Measurements on AlCl3 (C2/m) find a formation enthalpy of -704.3 kJ/mol (298.15 K, evaluated thermochemical table). Calculations on AlCl₃ (space group Pm3̄m) with MACE-MPA-0 (machine-learned potential) yield a ΔHf of -1.4 eV per atom. Calculations on MnCdSe₂ (space group I4₁/amd) with SevenNet-0 (machine-learned potential) (remark: without LO-TO splitting) yield a highest Γ-point phonon frequency of 168 cm⁻¹. With LDA, we obtain for NaBaZrBiO6 (space group F-43m) a calculated bandgap energy of 1.6 eV. Calculations on layered CoLiO₂ (space group R3̄m) ((0001)-plane biaxial strain: +1%) with vdW-DF2 yield a strain energy of 2.102 meV atom⁻¹ and an avg. in-plane stress (+ = tension) of 3.535 GPa. Calculations on LaNaGe₂O₆ (space group I4̄2m) with PBEsol yield an electron effective mass of 0.35 m0. With PET-OMat-S (machine-learned potential), we obtain for InTi₃N₄ (space group Pm3̄m) a lowest optical-branch frequency at the BZ center (negative for an imaginary mode) of 132.2 cm⁻¹. Calculations on GeSi₃ (space group Pmm2) (pressure: 4 GPa) with PBE yield a hole conductivity effective mass (directional harmonic mean) of 0.197 m0. With PBEsol, we obtain for Sn₂Ag₃Pd₃ (space group Pmm2) a density of states N(E) averaged over approximately EF ± 0.2 eV of 0.398 states/eV per atom, a G_Hill of 32.84 GPa, a modulus of elasticity (Hill average) of 91.21 GPa, a νH of 0.389, a longitudinal wave velocity of the polycrystalline aggregate of 4.067 km s⁻¹ and a transverse sound velocity vt of the polycrystalline aggregate of 1.735 km s⁻¹. With rSCAN, we obtain for V₃HfSi₈ (space group Amm2) (uniaxial strain ε = -0.75% along [001]) a volume per atom of 14 A^3/atom. With WC, we obtain for WMoS6 (space group P4mm) (remark: doubtful) a density of states N(E) averaged over approximately EF ± 0.2 eV of 0.277 states/eV per atom. Calculations on PbZrBa₂O₆ (space group I4/m) with PBEsol (remark: doubtful) yield a lowest optical-branch frequency at the BZ center (negative for an imaginary mode) of 16.42 cm⁻¹. Calculations on InGaAl2N4 (space group P-42m) with HSE06@PBE yield a calculated bandgap energy of 3.3 eV. With PET-MAD-S 1.6 (machine-learned potential), we obtain for ScInN2 (space group R-3m) a bulk modulus B of 194 GPa. With rVV10, we obtain for Pb₆C₅Ge (space group P3m1) a density of states N(E) averaged over approximately EF ± 0.4 eV of 0.215 states/eV per atom. With WC, we obtain for InGaPAs (space group R3m) (+0.75% biaxial strain in the (0001) plane) (remark: doubtful: so small a gap may close between the k-points) a calculated bandgap energy of 0.1 eV. With HSE06, we obtain for ZrSi3Ge4 (space group P3m1) a calculated bandgap energy of 0.5 eV. With PBEsol, we obtain for Ta5WN6 (space group R3) (at 6 GPa) a calculated bandgap energy of 0.0 eV. Calculations on Al6PAs3Sb2 (space group P3m1) (+1.6% biaxial strain in the (10-10) plane, other dimensions held) with PBE yield an average nearest-neighbor distance of 2.524 angstrom, a minimum first-shell coordination distance d_min of Al of 2.423 angstrom and a longest Al bond length in the first coordination shell of 2.730 angstrom. Calculations on Ga₂PAs (space group F4̄3m) with PBE (remark: doubtful: it includes the strain energy of another functional's geometry) yield an energy per atom referenced to the R3m atomic arrangement of -0.016 meV atom⁻¹. With TPSS, we obtain for BaPd2PAs (space group P4/mmm) (+2% biaxial strain in the (001) plane) (remark: doubtful) a density of states N(E) averaged over approximately EF ± 0.2 eV of 0.346 states/eV per atom. Measurements on unstrained AlNi (Pm-3m) find a Poisson's ratio of 0.318 (ultrasonic pulse-echo). Calculations on AlNi (space group P4/mmm) (lattice fixed to that of TiAl) with PET-OMat-S (machine-learned potential) yield a c44 of 11.14 GPa, a νH of 0.242, a longitudinal wave velocity of the polycrystalline aggregate of 3.829 km s⁻¹, a transverse sound velocity vt of the polycrystalline aggregate of 2.233 km s⁻¹ and a Debye temperature ΘD from the average sound velocity of 291.3 K. With PBEsol, we obtain for MgCs₄As₂Cl₁₂ (space group R3̄m) (remark: doubtful) an electron effective mass of 0.54 m0. Calculations on Sc3AlN4 (space group P4/mmm) (-1.2% uniaxial strain along [110]) with HSEsol yield a calculated direct band gap of 1.000 eV. With r2SCAN+D3(BJ), we obtain for ZnMgAsI (space group P3m1) (remark: doubtful: it includes the strain energy of another functional's geometry) a ΔHf of -0.7 eV per atom. With PBEsol, we obtain for Al₂MnTe₄ (space group Fmm2) ((001)-plane biaxial strain: -2.4%) a maximum atom-resolved spin moment of 3.967 μ_B. With r2SCAN+D3(BJ), we obtain for MoW₂NbS₈ (space group P3m1) (-1.5% biaxial (0001) strain at constant perpendicular cell length) an average nearest-neighbor distance of 2.408 angstrom, a minimum first-shell coordination distance d_min of W of 2.402 angstrom and a longest W bond length in the first coordination shell of 2.402 angstrom. Calculations on Mg₂AsCl (space group P3m1) (+2.4% biaxial (0001) strain at constant perpendicular cell length) with GW (G0W0@LDA) yield a calculated direct band gap of 2.014 eV. With PBE+D3(BJ), we obtain for Mo₂SSe₃ (space group P3m1) an electron effective mass of 0.55 m0. Calculations on TiNbGe2 (space group R-3m) with PBE yield a density of states N(E) averaged over approximately EF ± 0.2 eV of 0.658 states/eV per atom and a mean Fermi speed of 3.346 10⁵ m/s. Calculations on a two-dimensional crystal of ReWSe₄ with MACE-MPA-0 (machine-learned potential) (remark: without LO-TO splitting) yield a highest Γ-point phonon frequency of 270 cm⁻¹. Calculations on Cd₅PbS₂Se₄ (space group Cm) (under uniaxial strain of +1.5% in the [010] direction, other dimensions fixed) with r2SCAN (remark: doubtful) yield a hole conductivity effective mass (directional harmonic mean) of 0.967 m0. Measurements on AlLaO3 (perovskite, R-3c) at ambient pressure find a band gap of 5.6 eV. Calculations on rhombohedral perovskite AlLaO₃ (pressure: 9 GPa) with GW (G0W0@PBE) yield a calculated bandgap energy of 5.4 eV.